{"compound": "CuCrO2", "space_group": "R-3m", "method": "r2SCAN+U", "formation energy per atom [eV/atom]": -1.76, "lab value": "formation enthalpy = -670.8 kJ/mol (delafossite 3R, powder, 298 K, third-law analysis of literature emf data with measured heat capacity)"}
{"compound": "Ta2Se", "space_group": "P4/nmm", "method": "DFT (r2SCAN)", "atomic volume [A^3/atom]": 19.5, "lab value": "volume = 18.67 Å³/atom (diffraction)"}
{"compound": "monoclinic SrFe7Sc15InS32", "space_group": "#8", "method": "DFT (r2SCAN)", "formation energy per atom [eV/atom]": -1.69}
{"compound": "monoclinic Cd15Zn16InPTe31", "space_group": "#8", "method": "HSEsol", "atomic volume [A^3/atom]": 30.6}
{"compound": "triclinic Al23SnB8N32", "space_group": "#1", "method": "DFT (r2SCAN)", "calculated bandgap [eV]": 1.31}
{"compound": "rhombohedral LaPt6", "space_group": "#166", "method": "r2SCAN+rVV10", "formation energy per atom [eV/atom]": -0.64}
{"compound": "TaPd2Pt", "space_group": "I4/mmm", "system": "neutral Pd vacancy", "method": "r2SCAN with the RPA's correction", "palladium vacancy energy E_vac with the random-phase approximation (RPA) correction [eV]": 2.50}
{"compound": "hexagonal Ca2Y2O5", "space_group": "#186", "method": "r2SCAN+rVV10", "modulus of rigidity [GPa]": 54, "E [GPa]": 142}
{"compound": "orthorhombic YSc4O6", "space_group": "#63", "method": "DFT (r2SCAN)", "formation energy per atom [eV/atom]": -3.44}
{"compound": "triclinic Bi12PdTa2WO28 (001)", "space_group": "#1", "method": "DFT (r2SCAN)", "surface energy γ [J m-2]": 0.59}
{"compound": "orthorhombic MoSnB", "space_group": "#63", "method": "DFT (r2SCAN)", "net magnetic moment μ [μ_B/atom]": 0.00}
{"compound": "trigonal LiBiTeI2", "space_group": "#156", "method": "r2SCAN+rVV10", "net magnetic moment μ [μ_B/atom]": 0.00}
{"compound": "cubic CaCu6O8", "space_group": "#225", "method": "DFT (r2SCAN)", "remark": "the magnetic order is undecided", "net magnetic moment μ [μ_B/atom]": 0.13}
{"compound": "Ni2ZnSi", "space_group": "Fm-3m", "method": "DFT (r2SCAN)", "modulus of rigidity [GPa]": 54, "E [GPa]": 148}
{"compound": "tetragonal La16Ti15ReGe16", "space_group": "#121", "method": "DFT (r2SCAN)", "formation energy per atom [eV/atom]": -0.72}
{"compound": "Ni9Au2O13", "space_group": "Cm", "method": "DFT (r2SCAN)", "remark": "the magnetic order is undecided", "largest local moment [μ_B]": 1.58, "saturation magnetization [T]": 0.04, "spin polarization ratio at the Fermi energy (absolute value) [%]": 7, "E(lowest non-FM order) − E(FM) [meV per magnetic atom]": -47}
{"compound": "CaAl2P2", "space_group": "P63/mmc", "method": "r2SCAN+rVV10", "net magnetic moment μ [μ_B/atom]": 0.00}
{"compound": "Sc6Nb2C7", "space_group": "Fm-3m", "method": "DFT (r2SCAN)", "density [g cm⁻³]": 4.63, "formation energy ΔEcp relative to the most competing phases [meV/atom]": 34, "E_coh per atom [eV/atom]": 6.69, "total density of states (TDOS) at EF [per eV per atom]": 0.26}
{"compound": "tetragonal CuAlO2 (101)", "space_group": "#92", "method": "DFT (r2SCAN)", "surface energy γ [J m-2]": 1.18}
{"compound": "hexagonal CsScO2", "space_group": "#194", "system": "face: (0 0 1)", "method": "a learned potential, on slabs that it relaxed and DFT didn't", "area-weighted surface energy of the Wulff shape (MLIP-relaxed slabs, no DFT relaxation) [J m-2]": 0.42, "relative area of the predominant {hkl} family on the equilibrium crystal shape (ECS), from MLIP-optimized slabs without DFT reoptimization [%]": 43, "flatness of the Wulff construction from slabs optimized with a machine-learned interatomic potential and not with DFT": 1.19, "Wulff shape elongation (MLIP-relaxed slabs, no DFT relaxation)": 1, "Wulff shape sphericity (MLIP-relaxed slabs, no DFT relaxation)": 0.89, "{001} contribution to the surface area of the equilibrium crystal shape (ECS), from slabs optimized with an ML potential rather than DFT [%]": 35}
{"compound": "monoclinic Er4Mg3Si2 (10-2)", "space_group": "#10", "method": "DFT (r2SCAN)", "E_vac − EF [eV]": 3.09}
{"compound": "Mo2TcGe3Si3", "space_group": "P212121", "method": "DFT (r2SCAN)", "atomic volume [A^3/atom]": 14.7}
{"compound": "monoclinic CaY2HfTe6", "space_group": "#12", "method": "hybrid DFT (HSE06)", "calculated bandgap [eV]": 1.30}
{"compound": "chalcopyrite LiGaSe2", "method": "r2SCAN+rVV10", "atomic volume [A^3/atom]": 23.0, "lab value": "LiGaSe2 (Pna21): volume = 22.98 Å³/atom (diffraction)"}
{"compound": "rhombohedral Lu2Sc2O4(OH)2Se", "space_group": "#166", "method": "DD-RSH-CAM with spin-orbit coupling", "calculated excess of the smallest direct bandgap over the fundamental bandgap at the DD-RSH-CAM level [eV]": 0.00}
{"compound": "bixbyite Y2O3", "system": "F at the O position", "method": "the study of a defect in HSE06 (with r2SCAN's lattice and size correction)", "HSE06 fluorine donor ionization energy [eV]": 0.59, "HSE06 defect acceptor level above the VBM [eV]": 5.64, "deepest defect level from the nearest band edge (HSE06) [eV]": 0.59}
{"compound": "triclinic Cu16Si7As2Se23 (1-11)", "space_group": "#1", "method": "DFT (r2SCAN)", "surface energy γ [J m-2]": 0.37}
{"compound": "triclinic Co8AlTi3TcSi16O51", "space_group": "#1", "method": "r2SCAN+U+rVV10", "remark": "the magnetic order is undecided", "net magnetic moment μ [μ_B/atom]": 0.23}
{"compound": "BaMnO2", "space_group": "P3121", "system": "(0001) surface", "method": "the study of adsorption in HSE06 (starting from r2SCAN's structures)", "hydrogen adsorption energy calculated with the HSE06 hybrid functional [eV]": -0.91}
{"compound": "orthorhombic LaZr2N4", "space_group": "#62", "method": "DFT (r2SCAN)", "net magnetic moment μ [μ_B/atom]": 0.13}
{"compound": "Ga17O21N3", "space_group": "Cm", "system": "(010) surface", "method": "r2SCAN+rVV10", "surface energy γ [J m-2]": 1.78}
{"compound": "rutile SnO2", "method": "DFT (r2SCAN)", "atomic volume [A^3/atom]": 12.1, "lab value": "volume = 11.92 Å³/atom (diffraction)"}